Simulation summary

With DFT (PBE), we obtain for the zinc telluride ZnTe (-3% uniaxial strain along [110]) (remark: doubtful) a static dielectric constant of 12. When unstrained ZnTe (F-43m) is measured, the static permittivity is 10.1.
Calculations on cubic ZnS with DFT (PBEsol) yield a static dielectric constant of 9. Experiment gives it a static permittivity of 8.37 (cubic, single crystal, 298 K).
With DFT (PBEsol), we obtain for ordered Ga₀.₇₅Al₀.₂₅N (Amm2) (+2% uniaxial strain along [010]) a static dielectric constant of 10.
With PBE+D3(BJ), we obtain for the tin platinum sulfide SnPtS₄ (P2/m) (remark: doubtful) a static dielectric constant of 17.
With DFT (PBE), we obtain for WZ AlAs a static dielectric constant of 12. In the lab, AlAs (zincblende, F-43m) shows a static permittivity of 10.1 (300 K).
With DFT (LDA), we obtain for ordered LiCl₀.₅I₀.₅ (R3̄m) (-3.6% biaxial strain in the (10-10) plane) a static dielectric constant of 17.
Calculations on the indium gallium aluminum phosphide InGaAlP₃ (P3m1) with DFT (PBEsol) (remark: doubtful) yield a static dielectric constant of 13.
Calculations on the lanthanum lutetium scandium oxide La₂LuScO₆ (P6̄m2) (on the lattice of Y2LuScO6) with DFT (PBEsol) yield a static dielectric constant of 18.